First-principles data

Cr4CAsP (P-62m) / GGA-PBE / lattice constant a: 9.610 Å / lattice constant c: 3.023 Å
AlBAs2 (I212121), -2% uniaxial strain along [001] / r²SCAN / volume: 17.8 Å³/atom
orthorhombic RhCu5Al6 (Pmmm) / MACE-MPA-0 (machine-learned potential) (remark: without LO-TO splitting) / highest zone-center phonon: 333 cm-1
rhombohedral Ti6NbN7 (R-3m), -2.25% strain along the [0001] axis, no transverse cell relaxation / GGA-PBE / density of states within about 0.4 eV of the Fermi level: 0.418 states/eV per atom / energy relative to the unstrained cell: 7.763 meV/atom / uniaxial stress, positive in tension: -11.32 GPa
tetragonal LaFe2Ge2 (I4/mmm) / PET-OMat-S (machine-learned potential) / formation energy: -0.46 eV/atom
InGaN2 (Pmc21), +1.5% uniaxial strain along [010] / GGA-PBE / theoretical smallest direct gap: 0.514 eV [observed: In0.5Ga0.5N (alloy, wurtzite, P63mc): band gap 1.75 eV (film, 295 K, optical absorption)]
layered perovskite Sr2VO4, ε_biax = +0.75% in the (110) plane / optB86b-vdW / density of states within about 0.2 eV of the Fermi level: 0.324 states/eV per atom / spin polarisation near the Fermi level: 82.77 % / largest spin moment on one atom: 0.756 μB
vacancy-ordered double perovskite Cs2PdI6, +1% [110] uniaxial strain / GGA-PBEsol / energy relative to the unstrained cell: 0.065 meV/atom / uniaxial stress, positive in tension: 0.090 GPa
monoclinic GeSi3O8 (C2), -1.2% [010] uniaxial strain / HSE06@PBE / theoretical smallest direct gap: 6.749 eV
3C-gallium phosphide / LDA / hole mass (harmonic mean over directions): 0.203 m_e [observed: hole mass 0.5 m_e (mean value)]
SrHgPBr (Pmm2), +1% uniaxial strain along [010] / PBE+D3(BJ) / theoretical smallest direct gap: 0.891 eV
iron(II) sulfide (FeS), isolated sheet, +0.75% in-plane uniaxial strain perpendicular to the shortest lattice vector / LDA / work function: 5.06 eV